Compound	Space group	System	Theory	Result	experiment
Ge1 K2 O4 Pb1	R3m	-	DFT (r2SCAN)	magnetic moment per atom 0.00 μB/atom	-
Tl3Cr4F13	I4/mmm	-	DFT (r2SCAN)	ΔH$_{f}$ -2.57 eV per atom	-
F6 Li3 Lu1	R$\bar{3}$	-	DFT (r2SCAN)	magnetic moment per atom 0.00 μB/atom	-
Be1 In2 Te4	I$\bar{4}$	-	rev-vdW-DF2	ΔH$_{f}$ -0.30 eV per atom	-
As2 Ba1 Cr2	I4/mmm	-	DFT-PBE	cell volume per atom 21.9 Å³/atom	-
F6 Si1 Sr1	I4/m	-	DFT-PBE	magnetic moment per atom 0.00 μB/atom	-
I5 In1 La4	C2/m	species: In, start: crystal	optB86b-vdW	weight loss as indium in the first decomposition step 8.8 %	-
Nb1 O4 Tl1	C2/c	-	DFT (r2SCAN)	magnetic moment per atom 0.00 μB/atom	-
Na2 O4 W1	Fd$\bar{3}$m	-	DFT-PBE	cell volume per atom 14.1 Å³/atom	volume = 13.59 Å³/atom (298 K, diffraction)
FeSi4P4	P1	-	hybrid DFT (HSE06)	calculated direct band gap 2.11 eV	smallest direct gap = 1.29 eV (powder, diffuse reflectance)
Ra2LaPaO6	C2/m	-	DFT (r2SCAN)	ΔH$_{f}$ -3.51 eV per atom	-
Cs3 Hg1 K1 Se3	P$\bar{6}$2c	-	r2SCAN+rVV10	magnetic moment per atom 0.00 μB/atom	-
B3 K1 N6 Sr4	Im$\bar{3}$m	-	DFT (r2SCAN)	magnetic moment per atom 0.00 μB/atom	-
Co1 Ir1 Mn1 Si1	R$\bar{3}$m	-	DFT (r2SCAN)	calculated VBM–CBM gap 0.00 eV	-
Ba2 Co1 O6 Sb1	I4/mmm	-	DFT (r2SCAN)	cell volume per atom 13.4 Å³/atom	-
Al1 Ni2	P2/m	-	DFT (r2SCAN)	ΔH$_{f}$ -0.51 eV per atom	-
Ni1 Os1 Ti2(111) surface	Fm$\bar{3}$m	another cut of the same face	DFT (r2SCAN)	surface energy σ 2.33 J/m^2	-
Fe1 Nb1 O6 V1	P4$_{2}$nm	-	r2SCAN+U	largest atom-resolved magnetic moment 3.97 μB; magnetization 0.00 T; ferromagnetic stabilization energy relative to the lowest competing magnetic order -41 meV per magnetic atom	-
B2 N2 Ta3 Ti1	Pmmn	-	DFT (r2SCAN)	ΔH$_{f}$ -1.18 eV per atom	-
Bi3 Cs1 F11 Na1	P1	-	DFT-PBE	magnetic moment per atom 0.00 μB/atom	-
I3 Sn1 Tl1	R3c	-	hybrid DFT (HSE06)	calculated direct band gap 1.64 eV	-
Al1 Au1 C6 Rb2	Pmm2	-	DFT (r2SCAN)	magnetic moment per atom 0.00 μB/atom	-
Cd2 Eu1 Sb2	P$\bar{3}$m1	-	DFT (r2SCAN)	K$_{0}$ 43 GPa	-
Cs2 I2 K2 O1	I4/mmm	-	hybrid DFT (HSE06)	calculated VBM–CBM gap 2.73 eV	-